DFT results

Task: estimate the HSE03 result for C4H9PO4S (Pc).
Answer: calculated minimum direct energy gap 5.193 eV

Task: estimate the PET-OMat-S (machine-learned potential) result for Pb3Au2Zn2P4 (P-3m1) (remark: without LO-TO splitting).
Answer: top zone-centre optical mode 246 cm^-1

Q: What does rVV10 give for C10H4F3NO2S (No. 14) (P = 8 GPa) (remark: without LO-TO splitting)?
A: The top zone-centre optical mode is 3299 cm^-1.

Q: What does PET-OMat-S (machine-learned potential) give for CdScAlS2Te2 (No. 5)?
A: The isotropic shear modulus μ (Hill approximation) is 11.72 GPa, the isotropic Young's modulus in the Voigt–Reuss–Hill (VRH) scheme is 30.39 GPa, the isotropic Poisson ratio (VRH) is 0.296, the polycrystalline longitudinal sound velocity is 3.224 km s⁻¹, the polycrystalline transverse sound velocity is 1.734 km s⁻¹ and the Debye temperature (elastic) is 184.2 K.

Task: estimate the r2SCAN meta-GGA result for Ti2ZnN (No. 194) (under biaxial strain of -1% in the (0001) plane).
Answer: density of states within about 0.2 eV of the Fermi energy 0.539 states/eV per atom, strain energy per atom 2.925 meV atom⁻¹ and mean in-plane stress σ∥ (positive = tensile) -3.133 GPa

Task: estimate the DFT (PBEsol) result for Cd3SeTe2 (No. 164).
Answer: cell volume per atom 25.5 A^3/atom

Q: What does HSE06 hybrid DFT give for Rb2TaNbO6 (Imm2) (remark: doubtful)?
A: The directional harmonic mean hole mass ⟨1/mh*⟩⁻¹ is 1.603 mₑ.

Q: What does r2SCAN meta-GGA give for Mn7Pd9 (No. 139)?
A: The ΔHf is -0.54 eV/atom.

Q: What does r2SCAN meta-GGA give for cobalt digermanide (CoGe2) (No. 64) (under biaxial strain of +1.5% in the (100) plane)?
A: The lattice constant a is 10.67 Å, the b-axis length is 5.683 Å, the length of lattice vector c is 5.686 Å, the crystal density is 7.864 g/cc, the average distance from each atom to its closest neighbor is 2.463 Å and the minimum first-shell distance around Co is 2.454 Å.
Measurements on unstrained CoGe2 (face-centered orthorhombic) find a density of 7.5 g/cm³.

Q: What does rVV10 give for Np2Rh2Sn (No. 127)?
A: The cell volume per atom is 21.7 A^3/atom.

Task: estimate the DFT (PBEsol) result for Rb2LiAsF6 (No. 225) (uniaxial strain ε = -3.6% along [001]).
Answer: effective mass of electrons 1.36 mₑ

Q: What does PET-OMAD-S (machine-learned potential) give for BaNa2GeSSe3 (No. 1)?
A: The polycrystalline transverse sound velocity is 2.026 km s⁻¹ and the Debye temperature (elastic) is 227.9 K.

Q: What does r2SCAN meta-GGA give for Ag3InSnBi (R3)?
A: The calculated band gap is 0.00 eV.

Task: estimate the r2SCAN+D3(BJ) result for C8H10N2Se6 (No. 1) (remark: doubtful: it includes the strain energy of another functional's geometry).
Answer: ΔHf 0.16 eV/atom

Task: estimate the PBEsol+DMFT result for WNi7 (No. 187) (uniaxial strain ε = +1.5% along [1-100]).
Answer: maximum dynamically screened moment of a d shell in the paramagnetic state 0.304 μB, largest unscreened (instantaneous) d-shell local moment 1.047 μB and QP mass enhancement 1.657

Task: estimate the SevenNet-l3i5 (machine-learned potential) result for carbon dioxide (CO2) (No. 136).
Answer: cell volume per atom 10.5 A^3/atom
When CO2 (Pa-3) is measured, the volume is 14.82 Å³/atom (150 K, diffraction).